First-principles data

Compound & Space group & System & Functional & Remark & Result & expt. \\
\hline
ordered W$_{0.5}$Mo$_{0.5}$O$_3$ & Pm & +1% (001) biaxial strain & rev-vdW-DF2 & - & atomic volume 12.8 Å³/atom & - \\
Cs$_2$AgYCl$_6$ & Fm$\bar{3}$m & uniaxial strain ε = +4.5% along [001] & PBEsol & - & atomic volume 30.1 Å³/atom & - \\
Cd3SSeTe & P3m1 & - & PBE & without LO-TO splitting & top zone-centre optical mode 250 cm-1 & - \\
NiAs-type cobalt monosulfide & P6$_3$/mmc & - & PBEsol & - & calculated density 6.355 g/cm^3; mean nearest-neighbour distance 2.285 angstrom; unit-cell parameter a 3.302 angstrom; c lattice constant 5.035 angstrom; mean distance between the sulfur site and the 6 closest atoms 2.285 angstrom & density 5.45 g/cm³ (sulfur-rich CoS1+x, x = 0.04-0.13), a = 3.37, c = 5.18 Å (NiAs type, composition may deviate from nominal) \\
PbCdTe$_2$ & R3m & - & LDA & - & conduction-band effective mass 0.40 m_e & - \\
PtPd$_3$Si$_4$ & P4mm & - & PBE & - & calculated density 8.929 g/cm^3; mean nearest-neighbour distance 2.466 angstrom; unit-cell parameter a 3.406 angstrom; c lattice constant 10.05 angstrom; mean distance between the palladium site and the 10 closest atoms 2.705 angstrom & - \\
Ba3ZrTi2O9 & P4mm & - & rSCAN & - & computed lowest direct bandgap 2.355 eV & - \\
Ta$_2$NbC$_3$ & P$\bar{6}$m2 & uniaxial strain ε = -3% along [0001] & r2SCAN & doubtful: the k-mesh, or the interpolation on it, may be too coarse & unit-cell parameter a 3.735 angstrom; c lattice constant 12.81 angstrom; mean nearest-neighbour distance 2.133 angstrom; minimum distance from C to its nearest neighbors 2.129 angstrom; longest C–X distance (X = first-shell neighbor) 2.157 angstrom & - \\
Mg$_6$S$_5$Se & P3m1 & +2% (10$\bar{1}$0) biaxial strain & PBEsol & - & computed electronic band gap 2.38 eV & - \\
MnFe$_2$Ni$_3$ & P2/m & ε$_{biax}$ = -2.25% in the (001) plane, all other strains zero & PBEsol & - & near-Fermi-level density of states (DOS, window half-width ≈ 0.2 eV) 1.029 states/eV per atom; spin polarisation in the vicinity of the Fermi level 27.69 %; largest local spin magnetic moment μ$_{spin}$ 2.341 μ_B; average of the two in-plane principal stresses (tension taken as positive) -11.92 GPa & - \\
LiGe3P3 & Pmc21 & - & SevenNet-l3i5 (machine-learned potential) & - & min. optical phonon freq. at Γ (imag. as negative) 41.12 cm-1 & - \\
Ag$_2$In$_2$GeS$_6$ & Cc & - & PBEsol & - & atomic volume 22.6 Å³/atom & - \\
NbMoN$_2$ & P$\bar{3}$m1 & - & PBE & - & near-Fermi-level density of states (DOS, window half-width ≈ 0.2 eV) 0.402 states/eV per atom & - \\
MgY$_2$GeS$_6$ & P$\bar{6}$m2 & - & PBEsol & - & E$_f$ -1.27 eV atom⁻¹ & - \\
ordered Sn$_{0.4375}$Ge$_{0.125}$Si$_{0.4375}$ & P3m1 & at 1 GPa & r2SCAN & - & volume change -1.593 % & - \\
elemental silver & Fm$\bar{3}$m & - & MACE-MPA-0 (machine-learned potential) & - & atomic volume 18.0 Å³/atom & volume 17.05 Å³/atom (293 K, diffraction) \\
Pt$_7$Cu & Fm$\bar{3}$m & - & GFN1-xTB (tight binding) & - & speed of sound (longitudinal, polycrystalline) 3.236 km/s; transverse sound velocity v$_t$ of the polycrystalline aggregate 0.674 km/s; Debye temperature Θ$_D$ from the average sound velocity 89.60 K & - \\
Au$_8$O$_3$S & P$\bar{4}$2m & -0.8% (001) biaxial strain & PBEsol & - & unit-cell parameter a 4.742 angstrom; c lattice constant 9.928 angstrom; calculated density 12.31 g/cm^3; mean nearest-neighbour distance 2.057 angstrom; minimum distance from S to its nearest neighbors 2.224 angstrom; longest S–X distance (X = first-shell neighbor) 2.224 angstrom & - \\
Pd$_3$HgCd$_3$Sn & Pm & -1% (100) biaxial strain & SevenNet-l3i5 (machine-learned potential) & - & atomic volume 18.9 Å³/atom & - \\
MnGe$_3$S$_2$Se$_2$ & Imm2 & - & PBE & - & E$_f$ -0.26 eV atom⁻¹ & - \\
GePSe$_3$ & C2/m & - & rev-vdW-DF2 & - & atomic volume 25.5 Å³/atom & - \\
SnGe5 & Imm2 & +0.8% biaxial strain in the (100) plane & PBEsol & - & near-Fermi-level density of states (DOS, window half-width ≈ 0.2 eV) 0.040 states/eV per atom; elastic strain energy 1.232 meV/atom; average of the two in-plane principal stresses (tension taken as positive) 1.045 GPa & - \\
Pb$_5$C$_4$Ge & P3m1 & - & PET-OMAD-S (machine-learned potential) & - & atomic volume 20.5 Å³/atom & - \\
Ag$_6$MgO$_4$ & P6$_3$mc & - & PBE+D3(BJ) & doubtful & near-Fermi-level density of states (DOS, window half-width ≈ 0.4 eV) 0.191 states/eV per atom & - \\